{"compound": "Hf3N4", "space_group": "Fd-3m", "measured": "Hf3N4 (I-43d): volume = 10.75 Å³/atom (diffraction)", "method": "PET-OMat-S (machine-learned potential)", "V/N [Å³ per atom]": 13}
{"compound": "orthorhombic Zr2HfTaGe4", "space_group": "Pmmm, No. 47", "system": "-1% equibiaxial strain in (010)", "method": "GGA-PBE", "V/N [Å³ per atom]": 18}
{"compound": "orthorhombic BaSrBi", "space_group": "Imm2, No. 44", "system": "-2.4% equibiaxial strain in (100)", "method": "PET-OMat-S (machine-learned potential)", "V/N [Å³ per atom]": 42}
{"compound": "tetragonal RuO2", "space_group": "P4_2/mnm, No. 136", "system": "-1% equibiaxial strain in (001)", "measured": "unstrained RuO2 (P42/mnm): volume = 10.45 Å³/atom (diffraction)", "method": "DFT-LDA", "V/N [Å³ per atom]": 10}
{"compound": "trigonal GaAlBN3", "space_group": "P3m1, No. 156", "method": "GGA-PBE", "V/N [Å³ per atom]": 9}
{"compound": "Sn2GeSiO8", "space_group": "I-4", "method": "DFT-LDA", "V/N [Å³ per atom]": 10}
{"compound": "monoclinic AuInSn3", "space_group": "Cc, No. 9", "system": "+1% equibiaxial strain in (100)", "method": "PET-MAD-S 1.6 (machine-learned potential)", "V/N [Å³ per atom]": 25}
{"compound": "alpha-NaCoO2", "method": "PBE+U", "V/N [Å³ per atom]": 10}